wurtzite-derived Zn2SbN3 (Cmc21) | HSE06 | cell volume per atom: 12.9 Å³/atom
Y5Ga3 (P63/mcm) | r²SCAN | cell volume per atom: 26.5 Å³/atom; vs experiment: Y5Ga3 (P4/ncc): volume = 25.85 Å³/atom (diffraction)
Sc2(HPO3)3 (Pnma) | r²SCAN | cell volume per atom: 11.7 Å³/atom; vs experiment: Sc2(HPO3)3 (P63/m): volume = 13.52 Å³/atom (293 K, diffraction)
Pb5Ti5O14 (P1) | r2SCAN+U | cell volume per atom: 14.0 Å³/atom
PdIn2 (Fm-3m) | r2SCAN+rVV10 | cell volume per atom: 21.4 Å³/atom
Sc2CSe (P63/mmc) | HSE06 | cell volume per atom: 16.3 Å³/atom
Li3Y2Rh4 (P-3m1) | r²SCAN | cell volume per atom: 16.4 Å³/atom
Mg2InSbN4 (Pmn21) | r2SCAN+rVV10 | cell volume per atom: 13.8 Å³/atom